Simulation summary

## 2H-tungsten(IV) selenide
rVV10 results
lattice constant a: 3.357 Å
lattice constant c: 13.206 Å
measured: a = 3.29, c = 12.95 Å (hexagonal)

## zirconium silicon sulfide (P4/nmm)
SCAN results
longitudinal speed of sound: 7.34 km/s
transverse speed of sound: 4.42 km/s
Debye temperature: 563 K

## cobaltous bromide (P-3m1)
r2SCAN+rVV10, with HSE06's ε∞ results
static permittivity: 6.2

## iron pyrite (ferrous disulfide)
AM05 results
longitudinal speed of sound: 8.56 km/s
transverse speed of sound: 5.39 km/s
Debye temperature: 756 K
measured: longitudinal speed of sound 8000 m/s (pyrite, average velocity for the mineral), transverse speed of sound 5.18 km/s (pyrite), Debye temperature 645 K (calorimetric, from T^3 region of heat capacity)

## Sm2O3 (C2/m)
PBE results
energy of formation: -3.39 eV per atom
measured: formation enthalpy -433.9 kcal/mol (monoclinic, 298.15 K)

## Zn2MoO4(SeO3) (P21), on the r2SCAN structure
PBEsol with ACBN0's U's results
computed band gap: 4.17 eV

## molybdenum(II) iodide (Cmce)
r2SCAN+rVV10, corrected for spin-orbit coupling results
computed least direct gap: 1.80 eV

## monoclinic neodymium dititanate (P21)
HSE06+D3 results
energy of formation: -3.50 eV per atom

## NaB15 (sodium boride) (Imma)
HSE06 results
energy of formation: -0.05 eV per atom

## rocksalt rubidium chloride
revPBE+D3 results
remark: without LO-TO splitting
top optical phonon: 109 cm⁻¹
measured: RbCl (Fm-3m): highest zone-centre phonon 118 cm⁻¹ (film, far-infrared transmission)

## europium(III) tungstate (C2/c), at the r2SCAN geometry
r2SCAN with independent particles and r2SCAN's gap results
electronic permittivity: 5.26

## zinc gallium oxide spinel, at the r2SCAN geometry
evGW0 results
computed band gap: 5.30 eV